Computed values

With PBE, we obtain for 6H-zinc sulfide ((0001) biaxial strain, ε = -4.5%) a strain along the (0001) plane normal of 2.847 %.
Calculations on a 2D sheet of YTe2I2 with HSE06@PBE yield an ionization energy of 5.99 eV.
Calculations on Nb2Co3Ag (R-3m, no. 166) with PBE yield a density of electronic states g(E) within roughly 0.2 eV on either side of the Fermi level of 1.523 states/eV per atom, a spin polarisation of the electronic states near the Fermi level of -17.96 % and a highest spin magnetic moment among all atomic sites of 1.359 μ_B.
With PBE, we obtain for ordered MgSn0.25Ge0.25Si0.5N2 (P1, no. 1) (remark: doubtful) a directional harmonic mean hole mass ⟨1/mh*⟩⁻¹ of 2.591 mₑ.
With r2SCAN, we obtain for Si2GeO6 (C222, no. 21) ((010) biaxial strain, ε = -1%) an electron band mass of 0.54 mₑ.
With WC, we obtain for AuCu2 (I4/mmm, no. 139) (-0.5% [110] uniaxial strain) a density of electronic states g(E) within roughly 0.2 eV on either side of the Fermi level of 0.303 states/eV per atom and a mean carrier speed at the Fermi energy of 10.29 10⁵ m/s.
With PET-MAD-S 1.6 (machine-learned potential), we obtain for PbAs2S4 (Pnma, no. 62) a cell volume per atom of 23.9 Å³/atom. When PbAs2S4 (Pnma) is measured, the volume is 23.16 Å³/atom (diffraction).
Calculations on SnPb (Fm-3m, no. 225) (constrained to the SnSb lattice) with PBE yield a calculated energy gap of 0.00 eV.